DFT results

We ran MS-B86bl on Mo3VS8 (P-6m2) (-0.75% biaxial strain in the (0001) plane) and found that its density of states within about 0.4 eV of the Fermi level is 0.100 states/eV per atom, its spin polarisation near the Fermi level is -42.81 % and its largest spin moment on one atom is 0.952 μB.
We ran DFT (LDA) on orthorhombic SiCP2 (Pmn21) and found that its density of states within about 0.4 eV of the Fermi level is 0.097 states/eV per atom.
When tetragonal Hg2Cu9Ge (P4/mmm) is calculated with WC, the density of states within about 0.4 eV of the Fermi level is 0.264 states/eV per atom.
We ran DFT-PBEsol on orthorhombic Ag2Te2O7 (Imma) (under biaxial strain of -0.75% in the (001) plane) (remark: doubtful: the average over energy may be far from the value at the Fermi level itself, and can even change the other way) and found that its density of states within about 0.4 eV of the Fermi level is 0.329 states/eV per atom.
When tetragonal Sn4AgAu (P4/mmm) is calculated with BEEF-vdW, the density of states within about 0.4 eV of the Fermi level is 0.477 states/eV per atom.
When tetragonal Cu4O3 (I41/amd) (under biaxial strain of -1.6% in the (110) plane) is calculated with DFT-PBEsol, the density of states within about 0.4 eV of the Fermi level is 0.441 states/eV per atom, the spin polarisation near the Fermi level is 2.90 % and the largest spin moment on one atom is 0.254 μB. Experiment gives Cu4O3 (I41/amd) an ordered moment of 0.46 μB (for Cu, on Cu²⁺, the only magnetic site, by neutron diffraction, on a natural single crystal).
We ran DFT-PBEsol on monoclinic ordered Zr0.5Ti1.5B (Cm) and found that its density of states within about 0.4 eV of the Fermi level is 0.844 states/eV per atom.
We ran r2SCAN+D3(BJ) on trigonal ordered HfSe1.75Te0.25 (P3m1) (-4.5% equibiaxial strain in (0001), other strain components zero) and found that its density of states within about 0.4 eV of the Fermi level is 0.152 states/eV per atom, its energy relative to the unstrained cell is 49.35 meV/atom and its mean in-plane stress, positive in tension is -7.266 GPa.
We ran DFT-PBEsol on Pd2Cu13 (P-1) (+3% biaxial strain in the (001) plane, other dimensions held) and found that its density of states within about 0.4 eV of the Fermi level is 0.336 states/eV per atom, its energy relative to the unstrained cell is 23.08 meV/atom and its mean in-plane stress, positive in tension is 9.598 GPa.
We ran vdW-DF2 on orthorhombic GaZnPdIr2FeTi2 (I212121) (uniaxial [100] strain of +1.2%) and found that its density of states within about 0.4 eV of the Fermi level is 0.392 states/eV per atom, its spin polarisation near the Fermi level is 13.50 % and its largest spin moment on one atom is 0.357 μB.
When trigonal CrW2TiN4 (P3m1) (P3m1 site ordering, fraction of unlike pairs = 14%) is calculated with v2-sregTM, the density of states within about 0.4 eV of the Fermi level is 0.547 states/eV per atom.
We ran DFT-PBEsol on cubic Co2P (Fm-3m) and found that its density of states within about 0.4 eV of the Fermi level is 0.736 states/eV per atom, its shear modulus (Hill average) is 120.8 GPa, its Young's modulus (Hill average) is 311.8 GPa, its highest zone-centre vibration of the computed cell is 444.8 cm⁻¹, its Poisson's ratio (Hill average) is 0.290 and its longitudinal speed of sound in a polycrystal is 7.398 km/s.